Computed values

Calculations on ordered Sn0.75Ge0.25S (R3) with r2SCANh yield a calculated least direct gap of 2.09 eV, a calculated band gap with spin-orbit coupling of 2.07 eV, a density of 4.58 g/cm³ and an energy above competing phases of 26 meV/atom. In experiments on Sn0.75Ge0.25S (Pnma), the smallest direct gap is 1.31 eV (nanostructure, diffuse reflectance) and the band gap is 1.27 eV (nanostructure, diffuse reflectance).
Calculations on SrO2 (I4/mmm) with hybrid DFT (HSE06) yield a calculated least direct gap of 4.76 eV.
With hybrid DFT (HSE06), we obtain for Zn4H2SCl4 (Cmc21) a calculated least direct gap of 5.29 eV and a density of 2.71 g/cm³.
Calculations on Cs4TlInSb4 (Pnma) with hybrid DFT (HSE06) yield a calculated least direct gap of 1.28 eV.
Calculations on SrBi2O4 (C2/c) with HSE06+D3 yield a calculated least direct gap of 3.90 eV, a density of 7.54 g/cm³ and an energy above competing phases of 9 meV/atom. Experimentally, SrBi2O4 (C2/m) has a density of 7.392 g/cm³ (from XRD lattice parameters).
With hybrid DFT (HSE06), we obtain for PdGe2O6 (P4_2/mnm) a calculated least direct gap of 2.69 eV and a calculated band gap with spin-orbit coupling of 2.70 eV.
Calculations on LiLuMg12Se13S (P3m1) with hybrid DFT (HSE06) yield a calculated least direct gap of 1.60 eV.
With HSE06+D3, we obtain for ScInSeS (R3m) a calculated least direct gap of 1.80 eV, a density of 4.93 g/cm³ and an energy above competing phases of 67 meV/atom.
With r2SCANh, we obtain for NaTiOF3 (Cmc2_1) a calculated least direct gap of 3.83 eV, a density of 3.01 g/cm³ and an energy above competing phases of 44 meV/atom.
With r2SCANh, we obtain for PbLaGaTiO6 (R3) a calculated least direct gap of 4.05 eV, a calculated band gap with spin-orbit coupling of 3.81 eV, a density of 7.83 g/cm³ and an energy above competing phases of 38 meV/atom.
Calculations on LiRu2O4 (Fd-3m) with DFT (r2SCAN) yield a calculated least direct gap of 0.55 eV.
With hybrid DFT (HSE06), we obtain for Sr2HfZrN4 (R-3m) a calculated least direct gap of 1.78 eV, a density of 7.26 g/cm³ and an energy above competing phases of 11 meV/atom.